First-principles data

We ran rSCAN on Zr₃CN₂ (C2/m) (remark: doubtful: it includes the strain energy of another functional's geometry) and found that its energy difference ΔE with respect to the C2/m arrangement having 50% dissimilar-atom pairs is -3.312 meV atom⁻¹. We ran PBEsol on Li4NCl (R-3m) (-2% biaxial strain in the (0001) plane) and found that its (0001) out-of-plane strain is 0.857 %. We ran PBE+D3(BJ) on CdSiN2 (R3m) (on the lattice of ZnSiN2) and found that its average nearest-neighbor distance ⟨dNN⟩ is 1.760 Å and its average nearest-neighbor distance at the 4-coordinate Cd site is 2.058 Å. When CdSnO₃ (C2/m) is calculated with HSE06@PBE, the calculated minimum vertical band gap is 2.257 eV. When CdSnO3 (Pnma) is measured, the optical gap is 3.0 eV (at an unstated temperature). We ran PBE on Cd2LiGe (F-43m) (at 1.5 GPa) and found that its volume is 19.4 Å^3/atom. When NiVP₂O₈ (P2₁/m) is calculated with r²SCAN, the max. atomic spin moment ms is 1.730 μB. We ran WC on Ni (Im-3m) and found that its volume is 10.5 Å^3/atom. Experiment gives Ni (Fm-3m) a volume of 10.94 Å³/atom (diffraction). We ran SevenNet-l3i5 (machine-learned potential) on YSi₂NbO₈ (I4̄) (biaxially strained by -3.6% in the (001) plane) and found that its E_strain is 32.46 meV atom⁻¹ and its half-trace of the in-plane stress tensor (compression negative) is -14.43 GPa. When GaAl₂PAs₂ (P3m1) (-0.5% [0001] uniaxial strain) is calculated with PBEsol, the volume is 21.9 Å^3/atom. When Ir₅Co₃Al₈ (Pmmm) is calculated with PBEsol, the volumetric mass density is 11.13 g/cc, the average nearest-neighbor distance ⟨dNN⟩ is 2.510 Å, the lattice parameter a is 2.939 Å, the lattice constant b is 5.876 Å, the lattice constant c is 11.70 Å and the mean radius of the first coordination shell around the iridium site is 2.659 Å. When Ga3LuO6 (R3) is calculated with revPBE, the hole effective mass (harmonic mean over directions) is 2.507 m_0. We ran PBEsol on BaPbZr₂O₆ (Amm2) and found that its volume is 14.6 Å^3/atom. We ran PBE on tetragonal BaTiO₃ (P4mm) (+0.8% [001] uniaxial strain) and found that its CBM effective mass is 0.66 m_0. In the lab, unstrained BaTiO3 (P4mm) shows an electron mass of 6.5 m_e. We ran PBEsol on V₂AuGa (P4/mmm) (remark: doubtful) and found that its formation energy from the elements is -0.12 eV atom⁻¹. When a sheet of LiCuBr2 (+1% uniaxial strain in its plane, at right angles to a shortest lattice vector, other dimensions held) is calculated with HSE06+D3(BJ), the calculated band gap Eg is 4.04 eV. We ran PBE on hexagonal WO₃ (P6/mmm) and found that its volume is 15.3 Å^3/atom. Experiment gives WO3 (P6/mmm) a volume of 14.99 Å³/atom (diffraction).